Formula; Symmetry; Case; Functional; Result; experiment
PbGe2SeTe2; P3m1; -; r2SCAN+rVV10; "density 6.780 g/cm³; mean distance to the nearest neighbour 2.856 Å; lattice constant a 4.216 Å; lattice constant c 10.92 Å; mean distance from the Pb site to its 3 nearest neighbours 2.887 Å"; -
SrZn2Pd3; P6/mmm; -; r²SCAN; "density 8.157 g/cm³; mean distance to the nearest neighbour 2.681 Å; lattice constant a 5.652 Å; lattice constant c 3.955 Å; mean distance from Zn to its 6 nearest neighbours 2.564 Å; mean distance from Pd to its 6 nearest neighbours 2.651 Å"; -
CsRb5Cl2Br4; C2/m; -; HSE; "density 3.157 g/cm³; mean distance to the nearest neighbour 3.424 Å; lattice constant a 8.488 Å; lattice constant b 14.73 Å; lattice constant c 8.485 Å; β of the conventional cell 109.5 °"; -
Mg2NbIn; P4/mmm; -; r²SCAN; "density 5.432 g/cm³; mean distance to the nearest neighbour 2.994 Å; lattice constant a 4.234 Å; lattice constant c 4.372 Å; mean distance from the Nb site to its 12 nearest neighbours 3.026 Å"; -
Be4TeO3; Amm2; -; r²SCAN; "density 4.193 g/cm³; mean distance to the nearest neighbour 1.743 Å; lattice constant a 3.166 Å; lattice constant b 6.619 Å; lattice constant c 8.000 Å; mean distance from O to its 4 nearest neighbours 1.775 Å"; -
YScCO; P6_3mc; -; r²SCAN; "density 4.364 g/cm³; mean distance to the nearest neighbour 2.165 Å; lattice constant a 3.544 Å; lattice constant c 11.33 Å; mean distance from the Sc site to its first shell of neighbours 2.052 Å"; -
H2AlCoO4; Cm; -; r2SCAN+rVV10; "density 4.003 g/cm³; mean distance to the nearest neighbour 1.445 Å; lattice constant a 11.83 Å; lattice constant b 2.837 Å; lattice constant c 3.755 Å; β of the conventional cell 90.34 °"; -
Na2Mg2SbP; P4mm; 1 + 1 superlattice; r²SCAN; "density 2.827 g/cm³; mean distance to the nearest neighbour 2.806 Å; lattice constant a 4.465 Å; lattice constant c 7.287 Å; mean distance from Sb to its 9 nearest neighbours 3.087 Å; mean distance from P to its 9 nearest neighbours 2.991 Å"; -
MgPbF6; R-3; -; r²SCAN; "density 5.221 g/cm³; mean distance to the nearest neighbour 1.994 Å; lattice constant a 5.184 Å; lattice constant c 14.17 Å; mean distance from the Mg site to its 6 nearest neighbours 1.982 Å"; a = 5.25, c = 13.96 Å
zinc tin trioxide (ZnSnO3); Amm2; -; HSE; "density 4.606 g/cm³; mean distance to the nearest neighbour 1.959 Å; lattice constant a 3.203 Å; lattice constant b 5.860 Å; lattice constant c 8.915 Å; mean distance from the Sn site to its 4 nearest neighbours 1.945 Å"; -
CsRbNaAlH6; F-43m; -0.5% biaxial strain in the (001) plane; r²SCAN; "density 3.044 g/cm³; mean distance to the nearest neighbour 2.088 Å; shortest distance from Al to its first shell of neighbours 1.784 Å; longest distance from Al to its first shell of neighbours 1.785 Å; strain normal to the (001) plane 0.441 %"; -
Ba3SnS4O; R3m; -; HSE; "density 4.080 g/cm³; mean distance to the nearest neighbour 2.503 Å; lattice constant a 9.428 Å; lattice constant c 10.71 Å; mean distance from the Sn site to its first shell of neighbours 1.972 Å"; -
ZnAu; R-3m; 2 + 2 superlattice; r²SCAN; "density 13.54 g/cm³; mean distance to the nearest neighbour 2.664 Å; lattice constant a 2.923 Å; lattice constant c 26.09 Å; mean distance from Au to its 12 nearest neighbours 2.883 Å; mean distance from Zn to its 12 nearest neighbours 2.794 Å"; -
NaMg4As3; R-3m; -; GGA-PBEsol; "density 3.122 g/cm³; mean distance to the nearest neighbour 2.666 Å; lattice constant a 4.383 Å; lattice constant c 33.09 Å; mean distance from the Mg site to its first shell of neighbours 2.659 Å"; -
CsCl-type magnesium monoxide; -; -; r²SCAN; "density 3.707 g/cm³; mean distance to the nearest neighbour 2.272 Å; lattice constant a 2.623 Å; shortest distance from Mg to another atom 2.272 Å"; MgO (periclase, Fm-3m): density 3.6 g/cm³ (specific gravity)
Bi2O2S; Fmmm; -; HSE; "density 9.148 g/cm³; mean distance to the nearest neighbour 2.477 Å; mean distance from S to its 22 nearest neighbours 3.541 Å"; -
PbBeSnTe3; Imm2; -; GGA-PBEsol; "density 7.189 g/cm³; mean distance to the nearest neighbour 2.841 Å; lattice constant a 4.067 Å; lattice constant b 6.182 Å; lattice constant c 13.19 Å; mean distance from the Be site to its 6 nearest neighbours 2.808 Å"; -
A15 W3Si; -; -; GGA-PBEsol; "density 16.37 g/cm³; mean distance to the nearest neighbour 2.522 Å; lattice constant a 4.899 Å; mean distance from W to its 14 nearest neighbours 2.847 Å"; density 16.2 g/cm³ (X-ray), a = 4.91 Å (A15)
LiMgGaO3; Imm2; -; r²SCAN; "density 4.677 g/cm³; mean distance to the nearest neighbour 2.021 Å; lattice constant a 2.925 Å; lattice constant b 4.078 Å; lattice constant c 8.870 Å; mean distance from the Ga site to its 6 nearest neighbours 2.016 Å"; -
rock-salt ThN; Fm-3m; -; r²SCAN; "density 11.83 g/cm³; mean distance to the nearest neighbour 2.585 Å; lattice constant a 5.169 Å; mean distance from the Th site to its 6 nearest neighbours 2.585 Å"; density 11.909 g/cm³ (NaCl-type, 298 K, X-ray density), a = 5.159 Å (NaCl type, 298 K, melted, up to 1.2% oxygen impurity, Debye-Scherrer X-ray diffraction)
Ge3Sn; P3m1; -; r²SCAN; "density 5.412 g/cm³; mean distance to the nearest neighbour 2.529 Å; lattice constant a 4.155 Å; lattice constant c 13.82 Å; mean distance from the Sn site to its 4 nearest neighbours 2.698 Å"; -
RbNa2LaI6; R3; -; r²SCAN; "density 3.829 g/cm³; mean distance to the nearest neighbour 3.232 Å; lattice constant a 8.275 Å; lattice constant c 22.63 Å; mean distance from the Rb site to its 6 nearest neighbours 3.665 Å"; -
La2AlGaO6; R-3; -; HSE; "density 6.925 g/cm³; mean distance to the nearest neighbour 2.018 Å; lattice constant a 5.442 Å; lattice constant c 13.20 Å; mean distance from the Al site to its 6 nearest neighbours 1.904 Å"; -
InGa2AlAs3P; Cm; -; r²SCAN; "density 4.748 g/cm³; mean distance to the nearest neighbour 2.442 Å; lattice constant a 8.097 Å; lattice constant b 8.084 Å; lattice constant c 5.738 Å; β of the conventional cell 90.11 °"; -
Sr3Be3SbAs2H3; R3; -; r²SCAN; "density 4.517 g/cm³; mean distance to the nearest neighbour 1.932 Å; lattice constant a 7.063 Å; lattice constant c 14.41 Å; mean distance from As to its 3 nearest neighbours 2.352 Å; mean distance from Sb to its 3 nearest neighbours 2.537 Å"; -
LaBiAl2O6; I4mm; -; r²SCAN; "density 7.540 g/cm³; mean distance to the nearest neighbour 1.999 Å; lattice constant a 5.337 Å; lattice constant c 7.698 Å; mean distance from Bi to its 4 nearest neighbours 2.352 Å; mean distance from La to its 4 nearest neighbours 2.619 Å"; -
Hf4RhZn; P4/mmm; -; r²SCAN; "density 12.80 g/cm³; mean distance to the nearest neighbour 2.860 Å; lattice constant a 3.250 Å; lattice constant c 10.84 Å; mean distance from the Zn site to its 12 nearest neighbours 3.014 Å"; -
MgCd2HgS2Se2; Pm; -; HSE; "density 5.245 g/cm³; mean distance to the nearest neighbour 2.543 Å; lattice constant a 5.949 Å; lattice constant b 4.227 Å; lattice constant c 8.456 Å; β of the conventional cell 90.01 °"; -
Cs4SiCN4; C2/m; -; r²SCAN; "density 3.914 g/cm³; mean distance to the nearest neighbour 2.079 Å; lattice constant a 12.89 Å; lattice constant b 6.443 Å; lattice constant c 6.475 Å; β of the conventional cell 97.87 °"; -
Cs3LiMoWO8; P3m1; -; HSE; "density 4.509 g/cm³; mean distance to the nearest neighbour 2.054 Å; lattice constant a 6.310 Å; lattice constant c 8.687 Å; mean distance from the Li site to its 6 nearest neighbours 2.736 Å"; -
MgZnC2N4; R-3m; 1 + 1 superlattice; r²SCAN; "density 3.288 g/cm³; mean distance to the nearest neighbour 1.466 Å; lattice constant a 3.248 Å; lattice constant c 28.15 Å; mean distance from Mg to its 6 nearest neighbours 2.188 Å; mean distance from Zn to its 6 nearest neighbours 2.179 Å"; -
RbScCdBr6; P312; -; r²SCAN; "density 3.652 g/cm³; mean distance to the nearest neighbour 2.765 Å; lattice constant a 7.050 Å; lattice constant c 7.628 Å; mean distance from the Cd site to its 6 nearest neighbours 2.782 Å"; -